DFT results

We ran r²SCAN on KNaBa2Br6 (space group No. 146) and found that its volume is 40 Å³ per atom.

In experiments on CrB (Cmcm), the volume is 8.50 Å³/atom (diffraction). When orthorhombic CrB is calculated with r2SCAN-L, the volume is 8 Å³ per atom.

When CuHf2Sb3 (P-4m2) is measured, the volume is 22.03 Å³/atom (diffraction). When CuHf2Sb3 (space group No. 115) is calculated with LDA, the volume is 21 Å³ per atom.

We ran rVV10 on MgSnO2 (space group I4mm) (+1% biaxial strain in the (100) plane) and found that its volume is 18 Å³ per atom.